DFT results

According to Tersoff (force field), GeSi5 (No. 156) (at a pressure of 1.5 GPa) has an atomic volume of 20 Å³/atom.
At the SevenNet-0 (machine-learned potential) level, Cd2HgO3 (R-3m) shows a heat of formation of -0.8 eV/atom.
According to optB88-vdW, CoNi3Al2 (P2/m) (remark: doubtful: it includes the strain energy of another functional's geometry) has a heat of formation of -0.4 eV/atom.
According to r2SCAN, Sc4BiSb3Se4 (No. 107) (remark: without LO-TO splitting) has an ω_max(Γ) of 237 cm^-1.
At the PBEsol level, Be3CdZn3Se7 (No. 160) (remark: doubtful) shows a mean clamped-ion dielectric constant of 6.914, a lattice thermal conductivity (κxx + κyy + κzz)/3 at 300 K of 8.039 W/m·K, an in-plane (⊥ c) lattice thermal conductivity at 300 K of 9.756 W/m·K, a c-axis component of the lattice thermal conductivity tensor at 300 K of 4.606 W/m·K, a directionally averaged lattice thermal conductivity at 300 K without isotope scattering of 8.535 W/m·K and a long-wavelength refractive index n∞ averaged over polarisation directions of 2.630.
According to LDA, TiVGe (I4/mmm) (remark: doubtful: it includes the strain energy of another functional's geometry) has a heat of formation of -0.6 eV/atom.
At the PBEsol level, Mo3GeSi2 (No. 123) shows a heat of formation of -0.1 eV/atom.
At the HLE17 level, Al3BP4 (No. 160) (at the lattice parameters of Al3BAs4) shows a computed direct gap Eg,dir of 1.149 eV.
According to HSE06, ordered PbS0.4Se0.6 (No. 71) (remark: doubtful) has an electron effective mass of 0.15 m0.
According to PBEsol, CdHf3N4 (No. 221) has a bulk modulus B0 of 253 GPa.
According to HISS, YAlGa (No. 187) has a computed band gap of 0.0 eV.
At the PET-OMat-S (machine-learned potential) level, ordered Sn0.5Ge0.5S2 (No. 112) shows an elastic stiffness coefficient c44 of 17.30 GPa, a Poisson's ratio νH in the Hill approximation of 0.292, a speed of sound (longitudinal, polycrystalline) of 3.321 km/s, a polycrystalline transverse sound velocity of 1.799 km/s and a Debye temperature ΘD from the average sound velocity of 200.2 K.
According to LDA+U, MoGeO2 (No. 12) (at the lattice parameters of MoSnO2) has a magnetic moment per atom of 0.0 μB/atom.
At the r2SCAN+D3(BJ) level, InB2N2P (P3m1) shows an atomic volume of 12 Å³/atom.
According to HSE06, Co2AgSn4 (No. 166) has an atomic volume of 19 Å³/atom.
According to mBEEF, YScF6 (No. 225) has an atomic volume of 19 Å³/atom.
At the HSEsol level, MoRu3Al2 (Cmmm) shows a density of states N(E) averaged over approximately EF ± 0.2 eV of 0.195 states/eV per atom.
According to HSE06, Al5Bi2As2Sb (No. 160) has a computed direct gap Eg,dir of 0.591 eV and a hole eff. mass (directional harmonic avg.) of 0.146 m0.
According to PBEsol, Ca2NCl (No. 166) has a minimum optical phonon frequency ω_min at the Γ point (imaginary modes negative) of 130.0 cm^-1, a lattice thermal conductivity (κxx + κyy + κzz)/3 at 300 K of 6.616 W/m·K, an in-plane (⊥ c) lattice thermal conductivity at 300 K of 8.115 W/m·K, a c-axis component of the lattice thermal conductivity tensor at 300 K of 3.618 W/m·K and a directionally averaged lattice thermal conductivity at 300 K without isotope scattering of 6.862 W/m·K.
At the PBEsol level, Cu4SnBi (F-43m) shows a minimum optical phonon frequency ω_min at the Γ point (imaginary modes negative) of 76.75 cm^-1.
At the PBEsol level, ordered In0.5Ga0.5Sb (No. 10) (at the lattice parameters of InAuSb2) shows a density of states N(E) averaged over approximately EF ± 0.2 eV of 0.549 states/eV per atom.
In the lab, unstrained KSrCO3F (P-6m2) shows an optical gap of 6.36 eV (single crystal, UV transmission cut-off wavelength). According to LDA, KSrCO3F (No. 187) (biaxial ε∥ = -3%, (0001) plane) has a computed direct gap Eg,dir of 4.300 eV.
At the HSE06 level, In2GaP3 (I-4m2) (-2.25% biaxial strain in the (001) plane) shows a computed band gap of 1.7 eV.
At the r2SCAN level, CaGaAlSe2S2 (P21) (-0.8% biaxial strain in the (010) plane) shows a minimum optical phonon frequency ω_min at the Γ point (imaginary modes negative) of 29.43 cm^-1, a mean clamped-ion dielectric constant of 5.041 and a long-wavelength refractive index n∞ averaged over polarisation directions of 2.245.
At the vdW-DF2 level, RePd8 (I4/mmm) shows a density of states N(E) averaged over approximately EF ± 0.2 eV of 1.268 states/eV per atom.
According to r2SCAN, InMg5 (No. 123) has a heat of formation of 0.0 eV/atom.
At the HSE06 level, Rb3TeH (No. 221) shows a computed direct gap Eg,dir of 3.409 eV.
According to HSE06, Ta2Cu3IrAl2 (No. 99) (remark: doubtful: it includes the strain energy of another functional's geometry) has a heat of formation of -0.3 eV/atom.
According to HISS, VAu (No. 129) (at the lattice parameters of TiAu) (remark: doubtful: the cell isn't fully relaxed) has a density of states N(E) averaged over approximately EF ± 0.2 eV of 0.338 states/eV per atom, a spin polarization around the Fermi energy of 35.31 % and a largest local magnetic moment (spin contribution) of 2.440 μB.
At the r2SCAN level, BaPdCdGa (No. 160) (at the lattice parameters of BaPdInGa) shows a nearest-neighbor distance averaged over all atoms of 2.892 Å and a ⟨dNN⟩ (Cd site, 6-fold coordination) of 2.829 Å.
According to r2SCAN, HfW (P4/nmm) (remark: without LO-TO splitting) has an ω_max(Γ) of 187 cm^-1.
According to PBEsol, HgZnPb2As4 (No. 82) has a heat of formation of 0.1 eV/atom.